PbCdSSe [R3m], biaxially strained by -0.8% in the (0001) plane / CHGNet 0.3.0 (machine-learned potential) / volume per atom 25.2 Å3/atom
Ba2TiSnO6 [P4/mmm], +4.5% biaxial strain in the (001) plane / PET-OMat-S (machine-learned potential) / volume per atom 14.8 Å3/atom
h-BN [P63/mmc], +1.2% uniaxial strain along [11-20] / DFT-LDA / volume per atom 8.7 Å3/atom [observed: unstrained BN (P63/mmc): volume 9.04 Å³/atom (diffraction)]
spinel Co2CuO4 / PET-OMat-S (machine-learned potential) / volume per atom 9.5 Å3/atom
NiAs-type NiBi [P63/mmc] / PET-OMat-S (machine-learned potential) / volume per atom 19.6 Å3/atom
face-centered cubic Ir / SCAN / volume per atom 13.6 Å3/atom [observed: volume 14.15 Å³/atom (diffraction)]
Cu2O [Pn-3m] / SevenNet-0+D3(BJ) (machine-learned potential) / volume per atom 12.6 Å3/atom [observed: volume 12.97 Å³/atom (diffraction)]
NbTa5N3 [Cm] / DFT-LDA / volume per atom 12.9 Å3/atom
AlB2-type Ga2Ca [P6/mmm] / TPSS / volume per atom 22.7 Å3/atom
TiHfSn2O6 [Amm2], ε_[001] = +1.2%, uniaxial / PET-MAD-S 1.6 (machine-learned potential) / volume per atom 13.7 Å3/atom
SiGe9 [Imm2] / SCAN / volume per atom 22.6 Å3/atom
Zn2SnCuO4 [C2/m] / GGA-PBE / volume per atom 13.3 Å3/atom
CrTaN2 [Imm2] / r2SCAN meta-GGA / volume per atom 9.5 Å3/atom
fcc Cu / vdW-DF2 / volume per atom 12.9 Å3/atom [observed: volume 11.79 Å³/atom (293 K, diffraction)]
Co4YCeSi4 [C2/m], biaxially strained by -2% in the (001) plane / GGA-PBE / volume per atom 14.6 Å3/atom
SnSi3Ge4 [Amm2], at 4 gigapascals / GFN1-xTB (tight binding) / volume per atom 23.0 Å3/atom